Computed values

Q: What does DFT-HSE06 give for BaNbNiAs2 (space group I-4m2)?
A: The average DOS within approximately ±0.4 eV of the Fermi level is 0.517 states/eV per atom.

Q: What does DFT-r2SCAN give for an antimony dopant on a tin site in MgRuIrSn (space group F4̄3m, No. 216) (25% Sb-doped)?
A: The average DOS within approximately ±0.4 eV of the Fermi level is 0.250 states/eV per atom.

Task: estimate the LDA+U result for ErIr₂Si₂ (space group I4/mmm, No. 139) (remark: doubtful: the cell isn't fully relaxed).
Answer: average DOS within approximately ±0.4 eV of the Fermi level 0.503 states/eV per atom, near-E_F spin polarization -42.56 % and maximum spin magnetic moment on a single atom 2.537 Bohr magnetons
As measured, ErIr2Si2 (I4/mmm) has an ordered moment of 8.76 μB (for Er, neutron diffraction and Mössbauer study).

Q: What does r2SCAN+rVV10 give for Sn substituting for Fe in FeAl6 (space group Cmcm) (16.7% Sn)?
A: The average DOS within approximately ±0.4 eV of the Fermi level is 0.390 states/eV per atom.

Task: estimate the vdW-DF3-opt2 result for Sn substituting for Al in La2PtAl (space group R3m) (1 in 8).
Answer: average DOS within approximately ±0.4 eV of the Fermi level 0.775 states/eV per atom

Q: What does BEEF-vdW give for Mg substituting for Ba (next to 8 Ba, 4 Ca and 2 Sr) in Ba2SrCa (space group P4mm) (1 in 16)?
A: The average DOS within approximately ±0.4 eV of the Fermi level is 1.449 states/eV per atom.

Q: What does DFT-PBEsol give for Hf substituting for Sr (11-fold site) in Sr6PtBi2 (space group P-62m) (1 in 18)?
A: The average DOS within approximately ±0.4 eV of the Fermi level is 0.670 states/eV per atom.

Task: estimate the AM05 result for RhAu₈ (space group I4/mmm, No. 139).
Answer: average DOS within approximately ±0.4 eV of the Fermi level 0.591 states/eV per atom

Q: What does DFT (LDA) give for a zinc dopant on a nickel site (site 3 of 4) in Ni₄Cu₃Al₇ (space group Amm2, No. 38) (12.5% Zn-doped)?
A: The average DOS within approximately ±0.4 eV of the Fermi level is 0.285 states/eV per atom.

Task: estimate the DFT-HSE06 result for a neutral Mg-on-Sr antisite in SrMg2Ag2Sn2 (space group R-3m) (28-atom cell).
Answer: average DOS within approximately ±0.4 eV of the Fermi level 0.220 states/eV per atom

Task: estimate the r2SCAN+SOC result for CaLa₅Au₆ (space group C2/m, No. 12).
Answer: average DOS within approximately ±0.4 eV of the Fermi level 0.737 states/eV per atom

Task: estimate the vdW-DF-C09 result for a neutral Au vacancy (site 1 of 2) in Ca8PdAu5 (space group I-4) (28-atom cell).
Answer: average DOS within approximately ±0.4 eV of the Fermi level 0.544 states/eV per atom